First-principles data

* Cs2LiVS4 (Fddd), +2.4% [010] uniaxial strain: PBEsol volume 30.1 Å³ per atom [experimental value: unstrained Cs2LiVS4 (Fddd): volume 29.98 Å³/atom (diffraction)]
* SiGe (C2/c): LDA ΔH_f 0.15 eV per atom
* HfTiO4 (I-4m2), -1.2% biaxial strain in the (001) plane: PET-MAD-S 1.6 (machine-learned potential) E_strain 3.177 meV atom⁻¹, avg. in-plane stress (+ = tension) -3.319 GPa
* InGaN2 (R-3m): rev-vdW-DF2 C11 223.3 GPa, C12 224.9 GPa, C13 83.97 GPa, C33 378.7 GPa, C44 97.53 GPa
* W2Mo2S5Se3, nanosheet, in-plane uniaxial ε = +3.6%, ⊥ shortest lattice translation, other dimensions kept constant: MS2 electron band mass 0.37 m_e
* Sn2GaTaO6 (P4/mmm): HSE06@PBE calculated lowest direct bandgap 2.588 eV
* W2CoCu (P4/mmm): PET-OMat-S (machine-learned potential) ΔH_f 0.22 eV per atom
* RuIr (Pm-3m): revPBE (remark: without LO-TO splitting) highest optical phonon frequency at Γ 147 1/cm
* Zr3HfO8 (P-4m2): r2SCAN calculated VBM–CBM gap 4.69 eV
* LiAgF2 (Cm), -0.8% [100] uniaxial strain: PET-MAD-S 1.6 (machine-learned potential) volume 11.6 Å³ per atom
* K5AgSe3 (P-62m), biaxially strained by -1.5% in the (0001) plane: r2SCAN calculated VBM–CBM gap 1.46 eV
* In2NiAg (F-43m): PBEsol (remark: without LO-TO splitting) highest optical phonon frequency at Γ 163 1/cm
* HgSnSTe (P4/mmm): r2SCAN DOS near E_F (about ±0.2 eV) 0.241 states/eV per atom, Fermi velocity averaged over the Fermi surface 8.025 10⁵ m/s
* LaAgO2 (R-3m): PET-OMAD-S (machine-learned potential) volume 18.9 Å³ per atom
* Li2AsPS6 (Cm), biaxially strained by +3% in the (100) plane: r2SCAN a-axis length 11.46 Å, unit-cell parameter b 7.250 Å, length of lattice vector c 6.818 Å, ρ 2.293 g/cm^3, mean nearest-neighbor separation 2.166 Å, smallest first-neighbour distance of arsenic 2.101 Å
* K4Br3Cl (Im-3m): MACE-MPA-0 (machine-learned potential) wavenumber of the lowest-lying optical phonon at the Brillouin zone centre (negative if imaginary) -32.79 1/cm